Computed values

Crystal; Symmetry; Case; Method; Result; experiment
RbBrCl₂; R3̄m; +2% biaxial strain in the (0001) plane; GW (G0W0@PBE); theoretical min. direct gap 5.346 eV; -
Cs₄RbAuO₂Te; P4/mmm; on the lattice of Cs4RbAuO2Se; HSE06; theoretical min. direct gap 2.335 eV; -
Li2PbGeSe4; I-42m; -; evGW@r²SCAN; theoretical min. direct gap 2.640 eV; -
C2H4S2; Pna21; -; HSE06+D3(BJ); theoretical min. direct gap 3.249 eV; -
Kr; P63/mmc; at 8 GPa; LDA (VWN); theoretical min. direct gap 7.224 eV; Kr (Fm-3m) at ambient pressure: band gap 11.6 eV (exciton series limit in absorption and reflection)
Sc4Se3Te3; R-3m; +0.75% biaxial strain in the (0001) plane; HSE06+D3; "theoretical min. direct gap 2.006 eV; strain energy per atom 0.901 meV atom⁻¹; avg. in-plane stress (+ = tension) 0.753 GPa"; -
C31H27NO; P1; -; DD-RSH-CAM; theoretical min. direct gap 4.337 eV; -
benzene I (C₆H₆); -; +1.5% biaxial strain in the (010) plane; non-SCC DFTB+LJ (tight binding); theoretical min. direct gap 5.460 eV; unstrained C6H6 (Pbca): band gap 7.6 eV (lower end of the quoted range of measured gaps)
BiSeBr; P2₁/m; on the lattice of BiSeI; HSE06+D3; "theoretical min. direct gap 2.468 eV; 50th-percentile optical transition energy 5.077 eV"; BiSeBr (Pnma): smallest direct gap 1.54 eV (film, room-temperature photoluminescence peak)
Ba₃SrZn₃Br₁₄; P31m; -; HSE06; theoretical min. direct gap 4.173 eV; -
C2H8FN4O4P; Cc; -; HSE06+D3; theoretical min. direct gap 6.697 eV; -
rock-salt YN; Fm-3m; +3.38% shear strain between [001] and [110]; DSH; theoretical min. direct gap 1.546 eV; unstrained YN (Fm-3m): smallest direct gap 1.45 eV (powder, optical absorption edge)
Ag₂HgSiSe₃Te; Cm; +1.5% biaxial strain in the (010) plane, other dimensions held; HSE12s; theoretical min. direct gap 0.881 eV; -
Ag₃TaSSe₃; R3m; +2% biaxial strain in the (11-20) plane; r²SCAN; theoretical min. direct gap 2.316 eV; -
Sb4As2TeS3; Cm; +1.6% uniaxial strain along [010], other dimensions held; HSE06+D3; "theoretical min. direct gap 0.673 eV; strain energy per atom 1.686 meV atom⁻¹; σ (uniaxial, tension positive) 1.386 GPa"; -
BiGa₂AlN₄; I4̄; -; HSE06; theoretical min. direct gap 1.948 eV; -
α-CsPbI₃; Pm3̄m; -; PBEsol+D3; theoretical min. direct gap 1.040 eV; -
Na₂CaHfTe₄; P2/m; +1% biaxial strain in the (010) plane; DD-PBE0; theoretical min. direct gap 0.919 eV; -
Bi2S3; P31c; -0.8% biaxial strain in the (0001) plane; HSE06; "theoretical min. direct gap 1.774 eV; strain energy per atom 0.661 meV atom⁻¹; avg. in-plane stress (+ = tension) -0.434 GPa"; Bi2S3 (Pnma): smallest direct gap 1.7 eV (electrodeposited film)
La₂CF₂; R3̄m; -; r²SCANh; theoretical min. direct gap 1.544 eV; -
C20H28Se4; P-1; -; DD-PBE0; theoretical min. direct gap 3.160 eV; -
HfZrMo₄O₁₆; Pm; -0.8% biaxial strain in the (001) plane; HSE06; theoretical min. direct gap 4.804 eV; -
CuNbO₃; R3̄; -; CAM-B3LYP; "theoretical min. direct gap 5.216 eV; 50th-percentile optical transition energy 9.098 eV"; CuNbO3 (C2/m): smallest direct gap 2.09 eV (powder, diffuse reflectance)
MgGa₂SiN₄; I4̄2m; -; TASK; theoretical min. direct gap 4.291 eV; -